Simulation summary

## PtPdSi2 (space group P21/m)
optB88-vdW results
volume: 15.4 Å³ per atom

## W4C3 (space group R-3m), on the lattice of Nb4C3
DFT-PBEsol results
electronic DOS in a window of about ±0.2 eV centered on the Fermi energy: 0.630 states/eV per atom

## SnO2 (space group P6422)
PBEsol+D3 results
E_f: -1.09 eV atom⁻¹
expt.: SnO2 (rutile, P42/mnm): formation enthalpy = -138.8 kcal/mol

## AlB7N8 (space group P-6m2), at 3 GPa
PBE+D3(BJ) results
volume: 9.2 Å³ per atom

## TaNbP2 (space group R-3m), fixed TaNbAs2 cell
DFT-r2SCAN results
remark: doubtful
Fermi velocity averaged over the Fermi surface: 5.305 10⁵ m/s

## wurtzite InSb
DFT-PBEsol results
calculated density: 5.736 g/cm³
mean nearest-neighbour distance: 2.810 Å
unit cell dimension a: 4.580 Å
lattice parameter c: 7.538 Å
mean distance d_avg of the 4 nearest atoms from the Sb site: 2.812 Å
expt.: InSb (F-43m): density = 5.775 g/cm³ (298 K); InSb (P63mc): a = 4.571, c = 7.522 Å (nanostructure, X-ray diffraction)

## CdSn5O6 (space group P4mm)
r2SCAN+D3(BJ) results
electronic DOS in a window of about ±0.4 eV centered on the Fermi energy: 0.145 states/eV per atom

## Ga2Al2SbAs3 (space group Amm2), under uniaxial strain of +1.5% in the [010] direction
DFT-PBEsol results
volume: 24.4 Å³ per atom

## GaAl5N6 (space group R3)
DFT-PBEsol results
harmonic mean of the directional hole effective masses: 0.635 m0

## AgAlSeS (space group I212121), biaxially strained by -2% in the (001) plane
DFT-HSE06 results
theoretical minimum direct band gap: 2.735 eV

## V2MnCoAs2 (space group R3m)
MACE-MPA-0 (machine-learned potential) results
lowest optical-branch frequency at the BZ center (negative for an imaginary mode): 101.3 1/cm

## InMn7O12 (space group C2/m)
PBE+U results
E_f: -1.90 eV atom⁻¹

## Ti6FeTeS (space group P-6)
PET-OMat-S (machine-learned potential) results
remark: without LO-TO splitting
highest optical phonon frequency at Γ: 300 1/cm

## Mn2RuPtP2 (space group Pmn21)
MACE-MPA-0 (machine-learned potential) results
E_f: -0.51 eV atom⁻¹

## SnGe5N8 (space group Pm)
LAK results
average electron effective mass: 0.24 m0

## TaW2Mo2C5 (space group P-6m2)
rSCAN results
theoretical bandgap energy: 0.00 eV

## SnPb2CGe2 (space group I-4m2)
PET-OMAD-S (machine-learned potential) results
bulk modulus K: 52 GPa

## TaNb3P4 (space group C2), under uniaxial strain of -2% in the [100] direction
DFT (LDA) results
theoretical bandgap energy: 0.00 eV

## Cs2CdPbCl6 (space group Fm-3m)
PET-MAD-S 1.6 (machine-learned potential) results
lowest optical-branch frequency at the BZ center (negative for an imaginary mode): -48.41 1/cm

## Ti3V2C2N3 (space group R3m), +1.8% shear, axes [0001] and [1-100]
DFT (LDA) results
theoretical bandgap energy: 0.00 eV

## BaCd2Sb2 (space group P-3m1), on the lattice of BaCd2As2
DFT-PBE results
mean nearest-neighbour distance: 2.901 Å
mean distance d_avg of the 4 nearest atoms from the Sb site: 2.828 Å

## HfV2H4 (space group I41/a), biaxially strained by -0.5% in the (001) plane
DFT-r2SCAN results
volume: 8.0 Å³ per atom

## Mg2Cu (space group P6222), under uniaxial strain of +1% in the [1-100] direction
DFT-PBEsol results
electronic DOS in a window of about ±0.4 eV centered on the Fermi energy: 0.329 states/eV per atom
strain energy per atom: 0.328 meV atom⁻¹
uniaxial normal stress (compression negative): 0.705 GPa

## HfZr2CrN4 (space group P4mm)
BLYP results
remark: not the ground state
magnetic moment: 0.35 μB per atom